DFT results

Crystal, Symmetry, System, Theory, Remark, εs, experiment
calcium oxide, -, +1.6% uniaxial strain parallel to [110], r2SCAN+D3(BJ), -, 14, unstrained CaO (Fm-3m): static permittivity = 11.96
SrCaMgAsSb, "Cmc2_1, orthorhombic", -, DFT-PBEsol, doubtful, 16, -
RbLi2BiBr3Cl3, "P1, triclinic", "(100) in-plane biaxial strain of +1%, no out-of-plane cell relaxation", DFT (r2SCAN), -, 10, -
CdZnSi2SbP3, P1, -, DFT-PBEsol, doubtful, 15, -
barium zirconate, "R-3, rhombohedral", -, DFT-PBEsol, -, 16, "BaZrO3 (Pm-3m): static permittivity = 40 (ceramic, at 7 GHz)"
ScInAl2N4, "C2/m, monoclinic", -, DFT-PBEsol, -, 31, -
Ba6STeSe4, "C2/m, monoclinic", -, DFT-PBEsol, -, 14, -
La2HfZrO7, "Cm, monoclinic", -, DFT (r2SCAN), -, 11, -
Na3ClBr2, P-3m1, -, DFT-PBEsol, -, 6, -
bismite (bismuth oxide), -, pressurized to 15 GPa, DFT (r2SCAN), -, 30, "Bi2O3 (P21/c) at ambient pressure: static permittivity = 18.2 (298 K, at 2 MHz)"
Mg2GeSiSb4, "I-4, tetragonal", -, r2SCAN+D3(BJ)-ATM, doubtful, 13, -
B3AlN4, "Cm, monoclinic", -, DFT-PBEsol, -, 9, -